Computed values

trigonal TaWCrC (space group P$\bar{3}$m1, trigonal) by DFT-PBE (remark: doubtful: it includes the strain energy of another functional's geometry) -> formation energy 0.07 eV/atom
trigonal WPtS$_2$Se$_2$ (space group P$\bar{3}$m1, trigonal) by revPBE (remark: doubtful: it includes the strain energy of another functional's geometry) -> formation energy -0.18 eV/atom
monoclinic GeHf$_5$N$_8$ (space group Pm, monoclinic) by rev-vdW-DF2 (remark: doubtful: it includes the strain energy of another functional's geometry) -> formation energy -1.53 eV/atom
monoclinic B$_6$N$_5$P (space group Cm, monoclinic) by DFT (r2SCAN) -> formation energy -0.80 eV/atom
TiAl3-type Pd3In (space group I4/mmm), started as I4/mmm (form 2) by DFT-PBEsol -> formation energy -0.46 eV/atom
orthorhombic Pb$_5$HfV$_4$O$_{15}$ (space group Pmm2, orthorhombic) by PBE+U -> formation energy -2.28 eV/atom
cubic spinel CuIn$_5$S$_8$ by PET-MAD-S 1.6 (machine-learned potential) -> formation energy -0.76 eV/atom
Pt4Zn3Sn3 (space group P2/m) by DFT (LDA) (remark: doubtful: it includes the strain energy of another functional's geometry) -> formation energy -0.38 eV/atom
rhombohedral Al$_4$Ga$_3$N$_5$As$_2$ (space group R3m, rhombohedral) by PET-OMat-S (machine-learned potential) -> formation energy -0.79 eV/atom
rhombohedral ordered Sc$_{0.5}$Ga$_{0.5}$N (space group R$\bar{3}$m, rhombohedral) by optB88-vdW -> formation energy -1.32 eV/atom
tetragonal magnesium titanate (MgTiO$_3$) (space group P4mm, tetragonal) by DFT (LDA) -> formation energy -3.11 eV/atom; vs measured: MgTiO3 (R-3): formation enthalpy = -1570 kJ/mol, or -3.26 eV/atom (298 K, Kubaschewski's thermochemical tables)
In6GaAlN8 (space group Pm) by SevenNet-l3i5+D3(BJ) (machine-learned potential) -> formation energy -0.23 eV/atom
AuBiS2 (space group P3m1) by PBE+D3(BJ) -> formation energy -0.01 eV/atom
orthorhombic GdNi$_3$Sn$_6$ (space group Pmmn, orthorhombic) by PBE+U -> formation energy -0.24 eV/atom
Hf2NCl (space group P-6m2) by PET-OMat-S (machine-learned potential) -> formation energy -1.03 eV/atom
WC-type MoN (space group P-6m2) by DFT-PBEsol -> formation energy -0.55 eV/atom; vs measured: MoN (phase not stated): formation enthalpy = -17 kcal/mol
Na4Au2CTe (space group Amm2) by PET-OMAD-S (machine-learned potential) -> formation energy -0.03 eV/atom
trigonal HfZrVN$_3$ (space group P3m1, trigonal) by revTPSS (remark: doubtful: it includes the strain energy of another functional's geometry) -> formation energy -1.55 eV/atom
rhombohedral SbGaSeTe$_2$ (space group R3m, rhombohedral) by PBE+D3(BJ) -> formation energy -0.21 eV/atom
Er3V11B4 (space group P6/mmm) by DFT-PBE -> formation energy -0.09 eV/atom
orthorhombic GeTeO$_4$ (space group Cmmm, orthorhombic) by DFT-PBEsol -> formation energy -1.24 eV/atom
hexagonal silicon carbide (SiC) (space group P6$_3$/mmc, hexagonal) by PET-OMat-S+D3(BJ) (machine-learned potential) -> formation energy 0.31 eV/atom; vs measured: SiC (phase not stated): formation enthalpy = -65.3 kJ/mol (298 K)
monoclinic Ag$_2$H$_2$PCl (space group Pm, monoclinic) by MACE-MPA-0 (machine-learned potential) (remark: doubtful: it includes the strain energy of another functional's geometry) -> formation energy 0.05 eV/atom
monoclinic LaLuSi$_2$O$_7$ (space group C2, monoclinic) by DFT-PBEsol -> formation energy -3.29 eV/atom
trigonal LiRu$_3$S$_6$ (space group P$\bar{3}$m1, trigonal) by RPBE (remark: doubtful: it includes the strain energy of another functional's geometry) -> formation energy -0.24 eV/atom
tetragonal Li$_2$HgI$_4$ (space group I$\bar{4}$, tetragonal) by DFT-PBE -> formation energy -0.97 eV/atom
NbPCl (space group P3m1) by vdW-DF2 -> formation energy -0.76 eV/atom
orthorhombic Ca$_2$YInSe$_5$ (space group Cmc2$_1$, orthorhombic) by DFT (LDA) (remark: doubtful: it includes the strain energy of another functional's geometry) -> formation energy -1.64 eV/atom
orthorhombic Fe$_2$Co$_3$Pd$_3$ (space group Fmmm, orthorhombic) by MACE-MPA-0 (machine-learned potential) -> formation energy 0.02 eV/atom
defect chalcopyrite CdGa2S4 (space group I-4) by WC -> formation energy -0.72 eV/atom
rhombohedral ordered Sn$_{0.25}$Si$_{0.75}$ (space group R3m, rhombohedral) by DFT-PBE -> formation energy 0.16 eV/atom
HfNbC2 (space group Fd-3m) by DFT-PBE -> formation energy -0.82 eV/atom